crystal	space group	theory	result	observed
CeRhCoSnSi	Imm2	SevenNet-0 (machine-learned potential)	shear modulus (Hill average) 24.75 GPa; Young's modulus (Hill average) 68.16 GPa; Poisson's ratio (Hill average) 0.377; longitudinal speed of sound in a polycrystal 3.971 km/s; transverse speed of sound in a polycrystal 1.765 km/s; elastic Debye temperature 223.2 K	-
Cd1 Hg4 Se2 Te3	R3m, #160	Stillinger-Weber (force field)	shear modulus (Hill average) 17.29 GPa; Young's modulus (Hill average) 46.08 GPa; elastic constant C11 70.97 GPa; elastic constant C12 34.21 GPa; elastic constant C13 32.17 GPa; elastic constant C33 74.38 GPa	-
Ag3LaAs2	P-3m1	DFT (PBEsol)	shear modulus (Hill average) 27.54 GPa; Young's modulus (Hill average) 75.05 GPa; elastic constant C11 169.4 GPa; elastic constant C12 72.81 GPa; elastic constant C13 60.29 GPa; elastic constant C33 113.7 GPa	-
Ca3 Ge1 Si1 Sr1	Cm, #8	MACE-MPA-0+D3(BJ) (machine-learned potential)	shear modulus (Hill average) 22.53 GPa; Young's modulus (Hill average) 56.57 GPa; highest zone-centre vibration of the computed cell 262.0 cm⁻¹; energy relative to the Pm order 0.397 meV/atom; Poisson's ratio (Hill average) 0.256; longitudinal speed of sound in a polycrystal 4.716 km/s	-
Fe7 Ni1	Cmmm, #65	EAM (force field)	shear modulus (Hill average) 62.44 GPa; Young's modulus (Hill average) 168.2 GPa; Poisson's ratio (Hill average) 0.347; longitudinal speed of sound in a polycrystal 5.746 km/s; transverse speed of sound in a polycrystal 2.780 km/s; elastic Debye temperature 411.5 K	-
C2 N4 Ti3 Zr3	Pmm2, #25	PET-OMAD-S (machine-learned potential)	shear modulus (Hill average) 155.7 GPa; Young's modulus (Hill average) 384.4 GPa; Poisson's ratio (Hill average) 0.234; longitudinal speed of sound in a polycrystal 8.408 km/s; transverse speed of sound in a polycrystal 4.954 km/s; elastic Debye temperature 738.4 K	-
C1 Ga1 Ti2	R3m, #160	PET-OMAD-S (machine-learned potential)	shear modulus (Hill average) 93.41 GPa; Young's modulus (Hill average) 227.4 GPa; elastic constant C11 272.5 GPa; elastic constant C12 75.59 GPa; elastic constant C13 67.82 GPa; elastic constant C33 242.7 GPa	-
Ag1 La1 Pt4	F-43m, #216	PET-OMat-S (machine-learned potential)	shear modulus (Hill average) 58.94 GPa; Young's modulus (Hill average) 156.2 GPa; elastic constant C11 212.9 GPa; elastic constant C12 116.1 GPa; elastic constant C44 67.26 GPa; Poisson's ratio (Hill average) 0.325	-
AgCu5	P-62m	EAM (force field)	shear modulus (Hill average) 19.14 GPa; Young's modulus (Hill average) 54.41 GPa; elastic constant C11 129.7 GPa; elastic constant C12 109.1 GPa; elastic constant C13 86.47 GPa; elastic constant C33 235.3 GPa	-
Hg1 Te1	Pnma, #62	rev-vdW-DF2	shear modulus (Hill average) 8.11 GPa; Young's modulus (Hill average) 21.53 GPa; Poisson's ratio (Hill average) 0.327; longitudinal speed of sound in a polycrystal 1.965 km/s; transverse speed of sound in a polycrystal 0.996 km/s; elastic Debye temperature 103.3 K	Hg1 Te1 (F-43m): shear modulus = 14.7 GPa, Young's modulus = 39.4 GPa (290 K, Hill average from single-crystal stiffnesses), Poisson's ratio = 0.344 (isotropic average of measured elastic constants), longitudinal speed of sound = 2.76 km/s (298 K); Hg1 Te1 (zinc blende, F-43m): Debye temperature = 142 K (from elastic constants)
F6 In1 Tl1	R-3, #148	r2SCAN meta-GGA	shear modulus (Hill average) 17.55 GPa; Young's modulus (Hill average) 43.13 GPa; elastic constant C11 40.24 GPa; elastic constant C12 6.25 GPa; elastic constant C13 28.05 GPa	-
Fe5Co2Pd	R3m	MACE-MPA-0 (machine-learned potential)	shear modulus (Hill average) 71.85 GPa; Young's modulus (Hill average) 190.1 GPa; elastic constant C11 308.1 GPa; elastic constant C12 131.0 GPa; elastic constant C13 99.17 GPa; elastic constant C33 332.1 GPa	-
Ga1 N2 Ni4 Zn1	P-6m2, #187	PET-OMat-S (machine-learned potential)	shear modulus (Hill average) 49.95 GPa; Young's modulus (Hill average) 134.9 GPa; elastic constant C11 190.8 GPa; elastic constant C12 111.0 GPa; elastic constant C13 131.8 GPa; elastic constant C33 248.6 GPa	-
Ir7 Sn1	Fm-3m, #225	r2SCAN meta-GGA	shear modulus (Hill average) 188.7 GPa; Young's modulus (Hill average) 475.7 GPa; elastic constant C11 523.5 GPa; elastic constant C12 234.2 GPa; elastic constant C44 225.5 GPa; Poisson's ratio (Hill average) 0.260	-
half-Heusler VCoGe	-	PET-OMat-S (machine-learned potential)	shear modulus (Hill average) 74.57 GPa; Young's modulus (Hill average) 194.2 GPa; energy relative to the P4/nmm structure -313.8 meV/atom; Poisson's ratio (Hill average) 0.302; longitudinal speed of sound in a polycrystal 6.036 km/s; transverse speed of sound in a polycrystal 3.212 km/s	-
C2 Ge1 Se1 Zr4	P-6m2, #187	MACE-MPA-0 (machine-learned potential)	shear modulus (Hill average) 83.80 GPa; Young's modulus (Hill average) 211.7 GPa; elastic constant C11 255.3 GPa; elastic constant C12 87.58 GPa; elastic constant C13 105.4 GPa; elastic constant C33 231.9 GPa	-
CaMg2NiSe4	Fmmm	MACE-MPA-0 (machine-learned potential)	shear modulus (Hill average) 34.55 GPa; Young's modulus (Hill average) 86.63 GPa; highest zone-centre vibration of the computed cell 262.8 cm⁻¹; Poisson's ratio (Hill average) 0.254; longitudinal speed of sound in a polycrystal 4.788 km/s; transverse speed of sound in a polycrystal 2.751 km/s	-
Co1 Ga1 Ru1 Zr1	F-43m, #216	PET-OMat-S (machine-learned potential)	shear modulus (Hill average) 79.54 GPa; Young's modulus (Hill average) 207.8 GPa; elastic constant C11 278.8 GPa; elastic constant C12 129.0 GPa; elastic constant C44 82.80 GPa; Poisson's ratio (Hill average) 0.306	-
Mg2 Sb2 Zn1	P3m1, #156	r2SCAN meta-GGA	shear modulus (Hill average) 21.22 GPa; Young's modulus (Hill average) 55.69 GPa; elastic constant C11 92.31 GPa; elastic constant C12 37.80 GPa; elastic constant C13 24.62 GPa	-
Bi1 Cs1 Te2	R3m, #160	DFT (PBEsol)	shear modulus (Hill average) 13.74 GPa; Young's modulus (Hill average) 35.22 GPa; elastic constant C11 41.38 GPa; elastic constant C12 17.52 GPa; elastic constant C13 19.04 GPa	-
Cr1 Sn3	I4/mmm, #139	PET-OMat-S (machine-learned potential)	shear modulus (Hill average) 10.02 GPa; Young's modulus (Hill average) 28.31 GPa; elastic constant C11 69.20 GPa; elastic constant C12 46.65 GPa; elastic constant C13 44.79 GPa; elastic constant C33 76.12 GPa	-
Cu1 O1 Sc1 Se1	R-3m, #166	SevenNet-0 (machine-learned potential)	shear modulus (Hill average) 39.32 GPa; Young's modulus (Hill average) 105.6 GPa; elastic constant C11 146.0 GPa; elastic constant C12 90.29 GPa; elastic constant C13 87.08 GPa; elastic constant C33 194.3 GPa	-
La3 Sn2 Tl4	C2/m, #12	PET-OMat-S (machine-learned potential)	shear modulus (Hill average) 23.83 GPa; Young's modulus (Hill average) 61.16 GPa; Poisson's ratio (Hill average) 0.283; longitudinal speed of sound in a polycrystal 3.011 km/s; transverse speed of sound in a polycrystal 1.656 km/s; elastic Debye temperature 174.5 K	-
Fe1 Ni3 S4	P-43m, #215	MACE-MPA-0 (machine-learned potential)	shear modulus (Hill average) 22.87 GPa; Young's modulus (Hill average) 60.69 GPa; elastic constant C11 109.3 GPa; elastic constant C12 32.96 GPa; elastic constant C44 16.01 GPa; Poisson's ratio (Hill average) 0.327	-